| Formula | Space group | Case | expt. | Functional | Remark | Result |
|---|---|---|---|---|---|---|
| SO3 | P-421c | at 2 gigapascals | - | HSEsol | - | calculated smallest direct gap 7.575 eV |
| V7Ga2O6 | C2/m | at the lattice parameters of Ti7Ga2O6 | - | PBEsol | doubtful | density of states within about 0.4 eV of the Fermi level 0.793 states/eV per atom |
| La2SiBr2 | R-3m | - | - | optB88-vdW | - | volume 33.6 Å³/atom |
| TiAl3-type VPt3 | - | ε_biax = +1.5% in the (100) plane | unstrained VPt3 (I4/mmm): volume = 14.36 Å³/atom (diffraction) | r2SCAN | - | volume 15.0 Å³/atom |
| BaF2 | P63/mmc | - | BaF2 (Fm-3m): volume = 19.86 Å³/atom (diffraction) | LDA | - | volume 15.6 Å³/atom |
| Mg2InSbN4 | Pmn21 | - | - | DD-RSH-CAM | - | calculated smallest direct gap 2.560 eV |
| Ti3NiS6 | R-3 | ε_biax = -0.8% in the (0001) plane | unstrained Ti3NiS6 (R-3): volume = 16.95 Å³/atom (diffraction) | PBEsol | - | volume 15.8 Å³/atom |
| CaRh3Ge2 | P6/mmm | ε_[0001] = -1%, uniaxial | - | HISS | - | volume 16.8 Å³/atom |
| NaLiZnTe2 | I-4m2 | - | - | HSE06 | doubtful: it includes the strain energy of another functional's geometry | formation energy -0.85 eV/atom |
| SnC | P63mc | - | - | HSE06@PBE | - | calculated band gap 1.59 eV |
| Pd2As | Cmc21 | ε_biax = -3.6% in the (001) plane | - | r²SCAN+rVV10 | - | density of states within about 0.4 eV of the Fermi level 0.358 states/eV per atom |
| Rb2K2AuBr2Cl | P2/m | ε_biax = +2.4% in the (001) plane | - | r2SCAN | - | energy relative to the unstrained cell 2.273 meV/atom; mean in-plane stress, positive in tension 0.416 GPa |